We ran HSE06@PBE on the (110) surface of In2Si2O7 (C2/m) (10.3 Å film) and found that its E_vac − E_CBM is 4.29 eV. We ran vdW-DF-cx on the neutral point defect V(Li) (6-fold site) in NaLi3H8N4 (I-4) (32 atoms/cell) and found that its total spin magnetic moment of the cell is 1 Bohr magnetons and its highest spin moment of any atom is 0.396 Bohr magnetons. We ran r2SCAN on a (010) thin film of KO3Cl (approx. thickness 8 Å, S instead of the outermost O) and found that its E_vac − E_CBM is 2.62 eV. When a (11-20) thin film of tantalum mononitride (TaN) (approximately 10 Å thick) is calculated with PBE, the unit-cell edge length a is 2.900 Å, the b lattice parameter is 5.113 Å, the mean nearest-neighbour distance is 2.174 Å and the out-of-plane distance between the outermost atoms is 8.680 Å. When the neutral point defect V(Bi) (site 3 of 3) in Bi3SbTe6 (Cm) (30 atoms/cell) is calculated with PBE+D3(BJ), the calculated maximum bandgap in the neighbourhood of the Fermi energy is 0.459 eV and the calculated HOMO-LUMO energy gap ΔEHL is 0.000 eV. When a (110)-oriented rutile rhodium(IV) oxide surface (t_film = 6.3 Å) is calculated with optB88-vdW, the calculated bandgap energy is 0.00 eV. We ran PBE+D3(BJ) on a 2D form of Bi2Sb2SeTe5 (Pm) (layer count 1) and found that its mean nearest-neighbour distance is 3.024 Å, its out-of-plane distance between the outermost atoms is 7.494 Å, its unit-cell edge length a is 4.254 Å and its b lattice parameter is 7.363 Å. We ran PBEsol on the (100) surface of ZrLi (P4/nmm) (4.5 Å film) and found that its mean nearest-neighbour distance is 2.952 Å, its vertical distance between the film's topmost and bottommost nuclei is 3.058 Å and its closest atom–atom distance is 2.879 Å. When a 2D form of Sc2Sb2S3Te3 is calculated with PBE (remark: doubtful), the valence band maximum below the vacuum level is 5.61 eV. When the neutral point defect V(Ga) (site 1 of 4) in Ga4AlAs2Sb3 (R3m) (30-atom supercell, elemental reference states) is calculated with optB88-vdW (remark: doubtful: it includes the strain energy of another functional's geometry), the ΔEf is 2.20 eV. We ran PBE on the neutral point defect V(N) (site 3 of 4) in GeSi2N4 (Cc) (28 atoms/cell) and found that its total spin magnetic moment of the cell is 0.999 Bohr magnetons and its highest spin moment of any atom is 0.136 Bohr magnetons. We ran MACE-MPA-0 (machine-learned potential) on CoAg3 (Pm-3m) (remark: not the ground state) and found that its average volume per atom is 16.5 A^3/atom. When a (110)-oriented zinc blende ZnS surface (t_film = 5.7 Å) is calculated with PBE0@PBE, the calculated Eg (direct) is 4.354 eV. In the lab, bulk ZnS (sphalerite, F-43m) shows a band gap of 3.67 eV. We ran LDA on a sheet of In6TeSe2S3 (Cm) (2 layers) (remark: doubtful: it includes the strain energy of another functional's geometry) and found that its cleaving energy is 0.26 J m⁻². When a 2D form of In3AlGa2Se6 is calculated with PBEsol, the heat of formation is -0.53 eV per atom. We ran PBE on Sb substituting for Si in Pt4GeSi (C2/m) (1 in 4) and found that its DOS near EF (about ±0.4 eV) is 0.277 states/eV per atom. We ran optB88-vdW on a 2D form of HfPtS4 (P2/m) (2L) (remark: doubtful: the cells may differ in a second way, such as a distortion that only some of them made, so their differences needn't come from the stated change) and found that its harmonic average of the effective mass of holes over crystal directions is 0.580 m₀. When a (101)-oriented CuAl2-type iron digermanide surface (t_film = 9.4 Å) is calculated with PBEsol (remark: not the ground state), the mean nearest-neighbour distance is 2.425 Å, the vertical distance between the film's topmost and bottommost nuclei is 8.088 Å and the closest atom–atom distance is 2.395 Å. When Sn2Mo2Se7S (Pm) is calculated with revPBE, the DOS near EF (about ±0.4 eV) is 0.365 states/eV per atom. We ran HSE06 on InGaSSe (P3m1) and found that its calculated maximum bandgap in the neighbourhood of the Fermi energy is 1.520 eV and its calculated HOMO-LUMO energy gap ΔEHL is 1.520 eV. When the neutral point defect V(O) in caesium iodate (CsIO3) (R3m) (35 atoms/cell) is calculated with HSE06, the calculated maximum bandgap in the neighbourhood of the Fermi energy is 3.076 eV and the calculated HOMO-LUMO energy gap ΔEHL is 3.076 eV. When undoped CsIO3 (R3m) is measured, the band gap is 4.2 eV (powder). We ran r2SCAN on the neutral point defect V(W) in Ta2W2CN (P2/m) (24 atoms/cell) and found that its DOS near EF (about ±0.4 eV) is 0.384 states/eV per atom. When a (11-20)-oriented BAlSb2 surface (R3m) (t_film = 8.1 Å) is calculated with LDA, the specific surface energy is 0.64 J m⁻². We ran LDA on a (010)-oriented In2GaAs3 surface (Imm2) (t_film = 12.6 Å) and found that its calculated bandgap energy is 0.47 eV. We ran PBEsol on a (101)-oriented ThCr2Si2-type SrCo2P2 surface (t_film = 3.5 Å) and found that its highest spin moment of any atom is 0.630 Bohr magnetons. When SnGeSi2O8 (P1) is calculated with HSE06 (remark: doubtful: it includes the strain energy of another functional's geometry), the mixing energy relative to SnSiO4 and GeSiO4 in the C2 structure is -3.189 meV per atom. We ran LDA on CdHgSTe (R3m) (remark: doubtful: it includes the strain energy of another functional's geometry) and found that its heat of formation is -0.27 eV per atom. We ran PBE+D3(BJ) on the point defect Cl(Se) (site 1 of 4) in HfSSe (P3m1) (dopant: Cl, 8.33%) (remark: doubtful) and found that its total spin magnetic moment of the cell is 0.500 Bohr magnetons and its highest spin moment of any atom is 0.080 Bohr magnetons. When NiCu (Pm-3m) is calculated with PBE, the magnetization M is 0.11 μB/atom. We ran LDA on TiNbAlC (P-6m2) and found that its DOS near EF (about ±0.4 eV) is 0.354 states/eV per atom. When the point defect Sb(Co) in cobalt monoselenide (CoSe) (P-3m1) (substituted fraction x = 1/18) is calculated with r2SCAN (remark: doubtful: it includes the strain energy of another functional's geometry), the substitution energy E_sub is -0.76 eV. When the point defect Si(Sb) in Ga3PAsSb (P3m1) (substituted fraction x = 1/4) is calculated with PBEsol, the DOS near EF (about ±0.4 eV) is 0.092 states/eV per atom.